First-principles data

Er (space group Fm$\bar{3}$m) | PET-OMat-S (machine-learned potential) | bulk modulus: 38 GPa; vs experimental value: Er (P63/mmc): bulk modulus = 41.1 GPa
WMoS$_4$ (space group P$\bar{6}$m2), +1.5% equibiaxial strain in (0001) | PBE+D3(BJ) | computed band gap: 0.69 eV; vs experimental value: unstrained WMoS4 (alloy, P63/mmc): band gap = 1.4 eV (photoluminescence at ambient conditions)
Ga$_2$BAs$_3$ (space group Imm2), -2% equibiaxial strain in (010) | LDA (remark: without LO-TO splitting) | highest zone-center phonon: 624 cm⁻¹
Mo$_4$PtNi$_3$ (space group P4/mmm) | PBEsol | volume: 13.3 Å³ per atom